First-principles data

When YSn2 in Cmcm is calculated with PBEsol with spin–orbit coupling, the Drude plasma frequency in the a direction is 4.7 eV, the plasma frequency along the b axis is 4.4 eV and the c-axis plasma frequency is 5.6 eV.

When NiAuF6 in R-3 is calculated with r2SCAN+U, the average volume per atom is 12.5 Å³ per atom.

When mobile electrons in ZnBeS₂ in I4̄2d is calculated with HSE06 with spin–orbit coupling, the (S²σ/τ)_max at T = 300 K is 6.7 ×10¹⁰ W/(m K² s), the (S²σ/τ)_max at T = 600 K is 23 ×10¹⁰ W/(m K² s) and the (S²σ/τ)_max at T = 900 K is 42 ×10¹⁰ W/(m K² s).

We ran r2SCAN on dysprosium orthogallate in Pnma (at 600 K) and found that its intragrain lattice thermal conductivity along a for a grain size of 100 nm is 2.8 W/(m K), its κL along b in a single 100 nm grain is 3.1 W/(m K) and its κL along c in a single 100 nm grain is 2.9 W/(m K).

When Pd2F5 in C2/c is calculated with r2SCAN, the ΔEf is -1.40 eV atom⁻¹.

We ran HSE06 with spin–orbit coupling on holes in AgReO4 in I41/a and found that its absolute Seebeck coefficient S(T = 900 K) at doping level N = 1e+18 cm⁻³ is 865 μV K⁻¹, its absolute Seebeck coefficient S(T = 900 K) at doping level N = 1e+19 cm⁻³ is 666 μV K⁻¹, its absolute Seebeck coefficient S(T = 900 K) at doping level N = 1e+20 cm⁻³ is 468 μV K⁻¹ and its absolute Seebeck coefficient S(T = 900 K) at doping level N = 1e+21 cm⁻³ is 269 μV K⁻¹.

We ran r2SCAN with spin–orbit coupling on holes in AuAlTe₂ in Ibam and found that its absolute Seebeck coefficient S(T = 900 K) at doping level N = 1e+18 cm⁻³ is 557 μV K⁻¹, its absolute Seebeck coefficient S(T = 900 K) at doping level N = 1e+19 cm⁻³ is 366 μV K⁻¹, its absolute Seebeck coefficient S(T = 900 K) at doping level N = 1e+20 cm⁻³ is 187 μV K⁻¹ and its absolute Seebeck coefficient S(T = 900 K) at doping level N = 1e+21 cm⁻³ is 76 μV K⁻¹.

We ran r2SCAN and r2SCAN+rVV10 on WMo2Se2S4 in P3m1 (remark: signs depend on the cell's orientation) and found that its clamped-ion electro-optic coefficient r22 is 0.27 pm/V, its clamped-ion electro-optic coefficient r33 is -0.16 pm/V, its clamped-ion electro-optic coefficient r51 is -0.13 pm/V and its clamped-ion electro-optic coefficient r13 is -0.05 pm/V.

We ran r2SCAN and r2SCAN+rVV10 on Cd₄SeS₃ in Pmn2₁ and found that its electronic part of the relative permittivity (εel) is 5.63, its ε_ionic is 3.35, its refractive index (RI) is 2.37, its double refraction is 0.019, its reflectance R (hν < Eg) is 0.166 and its clamped-ion polarisability is 29.9 Å³ per formula unit. Experiment gives CdSe0.25S0.75 (alloy, P63mc) a refractive index of 2.32 (film, transmission).

We ran r2SCAN+rVV10 on diantimony triselenide in R3̄c (remark: has imaginary modes) and found that its most imaginary phonon frequency is -43 cm-1.

We ran r2SCAN with spin–orbit coupling on holes in zirconium diarsenide in Pnma (remark: The undoped crystal's own electrons and holes change the coefficient by 10 μV/K or more up to 10²⁰ per cm³ at 300 K, up to 10²¹ at 600 K and up to 10²¹ at 900 K, and the second set's often at heavier doping and lower temperature too. Those values, of which some even have their sign reversed, hang on the overlap, and on giving electrons and holes the same relaxation time. r2SCAN can close a real gap. HSE06 gives these bands no gap) and found that its (S²σ/τ)_max at T = 300 K is 3.3 ×10¹⁰ W/(m K² s), its (S²σ/τ)_max at T = 600 K is 6.6 ×10¹⁰ W/(m K² s) and its (S²σ/τ)_max at T = 900 K is 8.2 ×10¹⁰ W/(m K² s).

When Na₄SnO₃ in Cc is calculated with r2SCAN (remark: signs depend on the cell's orientation), the clamped-ion electro-optic coefficient r51 is 2.70 pm/V, the clamped-ion electro-optic coefficient r13 is 2.77 pm/V, the clamped-ion electro-optic coefficient r31 is -1.41 pm/V, the clamped-ion electro-optic coefficient r53 is -1.38 pm/V, the clamped-ion electro-optic coefficient r11 is -1.32 pm/V and the clamped-ion electro-optic coefficient r23 is -0.51 pm/V.

When cubic perovskite barium metatitanate is calculated with r2SCAN, the average electronic dielectric constant is 6.04. In experiments on BaTiO3 (P4mm), the electronic permittivity is 5.76 (approximate, square of visible refractive index 2.4).

When MnSnTeO₆ in P3̄1c (at 300 K) is calculated with r2SCAN+U, the κ_lat is 7.8 W/(m K), the lattice thermal conductivity κ_pure of isotopically pure material is 7.9 W/(m K), the lattice thermal conductivity κL for 100 nm grains is 5.0 W/(m K), the phonon thermal diffusivity Dph is 3.1 mm²/s, the isochoric heat capacity Cv is 2.51 MJ/(m³ K) and the Cv-weighted anharmonic phonon linewidth as % of frequency is 1.3.

When ZnGeP2 in P-4m2 is calculated with r2SCAN, the one-dimensional r.m.s. amplitude of vibration of zinc atoms at 298 K is 0.092 angstrom, the one-dimensional r.m.s. amplitude of vibration of germanium atoms at 298 K is 0.078 angstrom and the one-dimensional r.m.s. amplitude of vibration of phosphorus atoms at 298 K is 0.080 angstrom.

When BaZn(CO3)F2 in P63/m is calculated with r2SCAN, the root-mean-square displacement of barium along the c axis at 298 K is 0.091 angstrom, the rms vibrational amplitude of barium in a direction perpendicular to c at 298 K is 0.097 angstrom, the root-mean-square displacement of zinc along the c axis at 298 K is 0.095 angstrom, the rms vibrational amplitude of zinc in a direction perpendicular to c at 298 K is 0.088 angstrom, the root-mean-square displacement of carbon along the c axis at 298 K is 0.096 angstrom and the rms vibrational amplitude of carbon in a direction perpendicular to c at 298 K is 0.078 angstrom.